First-principles data

## tetragonal NaScHf2O6 (space group I-42m)
BLYP results
remark: doubtful
conduction-band effective mass: 1.91 m0

## CuBiSCl2 (space group Cmcm), -2% uniaxial strain along [010]
GGA-PBE results
atomic volume: 22 Å^3/atom
experimental value: unstrained CuBiSCl2 (Cmcm): volume = 21.81 Å³/atom (diffraction)

## monoclinic CaBAs (space group C2/m), biaxial ε∥ = -1.2%, (001) plane
r²SCAN results
lattice parameter a: 8.270 angstrom
lattice constant b: 3.565 angstrom
c: 9.121 angstrom
ρ: 3.283 g/cm3
average nearest-neighbour interatomic distance: 2.248 angstrom
minimum distance from As to its nearest neighbors: 2.480 angstrom

## FePd (space group R-3m), spins ferromagnetic
GGA-PBEsol results
atomic volume: 13 Å^3/atom